With r²SCAN, we obtain for cubic In7Mg (Fm-3m) an atomic volume of 25.3 Å³ per atom.

With r²SCAN, we obtain for cubic IrSrLiH6 (F-43m) an atomic volume of 10.9 Å³ per atom.

Calculations on Ta4AuZnC2 (P-6m2) with r²SCAN yield an atomic volume of 14.5 Å³ per atom.

Calculations on cubic ThCe3O8 (Pm-3m) with r²SCAN yield an atomic volume of 13.7 Å³ per atom.

Calculations on full-Heusler Fe2NbGa (Fm-3m) with r²SCAN yield an atomic volume of 13.5 Å³ per atom.

With r²SCAN, we obtain for orthorhombic MoB2O6 (Ibam) an atomic volume of 11.1 Å³ per atom.

With r²SCAN, we obtain for tetragonal AuCu2Y3 (P4/mmm) an atomic volume of 21.6 Å³ per atom.

With r²SCAN, we obtain for hexagonal MgO (P6_3mc) an atomic volume of 11.9 Å³ per atom. As measured, MgO (Fm-3m) has a volume of 9.44 Å³/atom (diffraction).

Calculations on tetragonal Bi2GaAu7 (P-4m2) with r²SCAN yield an atomic volume of 20.8 Å³ per atom.

Calculations on orthorhombic GaZnF5 (Immm) with r²SCAN yield an atomic volume of 12.4 Å³ per atom.

With r2SCAN+rVV10, we obtain for tetragonal DyOI (P4/nmm) an atomic volume of 23.4 Å³ per atom.

With r²SCAN, we obtain for orthorhombic Au3Pt2Ca8 (Cmmm) an atomic volume of 27.2 Å³ per atom.

With r2SCAN+rVV10, we obtain for orthorhombic TiCuKTeSe2 (Cmcm) an atomic volume of 24.6 Å³ per atom.

Calculations on Ni3BrCl7 (Cm) with r2SCAN+U+rVV10 yield an atomic volume of 21.1 Å³ per atom.

Calculations on hexagonal SnAl2Ga3Ba5 (P-6m2) with r²SCAN yield an atomic volume of 32.6 Å³ per atom.

With r2SCAN+rVV10, we obtain for trigonal Bi2Rb3Br3Cl6 (P321) an atomic volume of 34.5 Å³ per atom.